trigonal Sc2TeO6 (P321, No. 150) / r2SCAN meta-GGA / V/N: 11.8 Å³/atom
monoclinic Y(SeH)2Br (P2_1/m, No. 11) / r2SCAN meta-GGA / V/N: 22.2 Å³/atom
triclinic erbium zirconium oxide (Er4Zr3O12) (P-1, No. 2) / r2SCAN meta-GGA / V/N: 12.9 Å³/atom
CdZn2Se2S (Cmc21) / r2SCAN+rVV10 / V/N: 23.2 Å³/atom
tetragonal MgZn7Ga16Ge8N32 (I-42m, No. 121) / r2SCANh / V/N: 11.3 Å³/atom
cubic calcium zirconium sulfide (Ca6ZrS8) (Fm-3m, No. 225) / r2SCAN meta-GGA / V/N: 24.1 Å³/atom
Hg2Cd3SeS4 (I-4m2) / r2SCAN meta-GGA / V/N: 26.3 Å³/atom
tetragonal intermetallic Ti3Be2 (P4/mbm, No. 127), spin-unpolarized / r2SCAN meta-GGA / V/N: 13.9 Å³/atom
rhombohedral titanium tantalum sulfide (TiTa4S10) (R3m, No. 160) / r2SCAN+rVV10 / V/N: 19.6 Å³/atom
orthorhombic tantalum niobium boride (TaNb2B4) (Immm, No. 71) / r2SCAN meta-GGA / V/N: 10.4 Å³/atom
TlBiS2 (R-3m) / r2SCAN meta-GGA / V/N: 27.3 Å³/atom; vs experiment: volume 26.59 Å³/atom (295 K, diffraction)
triclinic lanthanum copper niobium oxide (La3Cu28NbO48) (P1, No. 1) / r2SCAN+U / V/N: 9.7 Å³/atom